First-principles data

## scandium orthoniobate (ScNbO4) in No. 115
HSE results
computed energy band gap: 3.32 eV
experiment: ScNbO4 (monoclinic wolframite-type, P2/c): band gap = 4.8 eV (powder, UV-vis diffuse reflectance)

## Si2GeO6 in No. 21, under biaxial strain of +2% in the (010) plane
DFT-LDA results
computed energy band gap: 4.32 eV

## ZrTaCN in R3m
r²SCAN+rVV10 results
computed energy band gap: 0.00 eV

## Al3AsSb2 in No. 156, under biaxial strain of +3% in the (11-20) plane
DFT-LDA results
computed energy band gap: 0.20 eV

## manganese disulphide (MnS2) in No. 58, +4.5% biaxial strain in (001), no Poisson relaxation
GGA-PBE results
computed energy band gap: 0.00 eV
experiment: unstrained MnS2 (Pa-3): band gap = 2.0 eV (approximate value quoted from Zhou et al.)

## Cs3ZnCl5 in No. 140
HSE06@PBE results
computed energy band gap: 5.86 eV

## AuCuSn2 in No. 58, ε = +2% along [010], all other strain components zero
GGA-PBE results
computed energy band gap: 0.00 eV

## Hf2ZrSiO8 in No. 119, lattice fixed to that of Hf2TiSiO8
GGA-PBE results
computed energy band gap: 4.45 eV

## Ag6ZnSi in No. 25, under biaxial strain of +0.75% in the (001) plane
r²SCAN results
computed energy band gap: 0.00 eV

## MoRu in No. 221
vdW-DF-cx results
computed energy band gap: 0.00 eV
experiment: Mo0.5Ru0.5 (alloy): band gap = 0 eV (a metal, no gap)

## ordered Hf0.5Ti0.5O2 in No. 115
GGA-PBE results
computed energy band gap: 2.43 eV
experiment: Hf0.5Ti0.5O2 (orthorhombic, Pbcn): optical gap = 3.42 eV (nanostructure, nanocrystalline sputtered film, allowed indirect transition, optical transmission)

## ζ-Mn2N in Pbcn, -1.2% uniaxial strain along [001]
PW91 results
computed energy band gap: 0.00 eV

## ordered Ta0.75Nb0.25NO in No. 8, under biaxial strain of -2% in the (100) plane
GGA-PBEsol results
computed energy band gap: 2.03 eV

## strontium titanium trioxide (SrTiO3) in No. 127
r²SCAN0 results
computed energy band gap: 4.42 eV
experiment: SrTiO3 (cubic perovskite): band gap = 3.25 eV (indirect)

## vacancy-ordered double perovskite cesium chlorostannate, lattice fixed to that of Tl2SnCl6
optB88-vdW results
computed energy band gap: 1.79 eV
experiment: unstrained Cs2SnCl6 (vacancy-ordered double perovskite, Fm-3m): band gap = 3.9 eV

## InAlO3 in No. 146, under biaxial strain of -0.5% in the (0001) plane
GGA-PBEsol results
computed energy band gap: 2.66 eV

## ordered AlP0.5As0.5 in No. 115, +4.5% shear, axes [001] and [110]
GW (G0W0@PBE) results
computed energy band gap: 1.88 eV

## ordered GaP0.5As0.5 in No. 8, uniaxial [001] strain of +1.6%
HSE06@PBE results
computed energy band gap: 1.69 eV
experiment: unstrained GaP0.5As0.5 (alloy, F-43m): band gap = 2.0 eV (300 K)

## NaAg3I4 in P-43m, +1.5% biaxial strain in the (001) plane, other dimensions held
HSE06@PBE results
computed energy band gap: 2.87 eV

## Al6PAs3Sb2 in No. 156
HSE06@PBE results
computed energy band gap: 1.01 eV

## TiPtS4 in No. 12, lattice fixed to that of ZrPtS4
r²SCAN+rVV10 results
computed energy band gap: 0.43 eV

## SiC2 in P-3m1
GGA-PBE results
remark: doubtful: the gap is so narrow that the bands may be crossed or inverted
computed energy band gap: 0.10 eV

## AlHf2NbO8 in I-4
HSE06@PBE results
computed energy band gap: 5.01 eV

## ordered Rb0.5Na0.5HO in No. 6
PBE+D3 results
computed energy band gap: 2.56 eV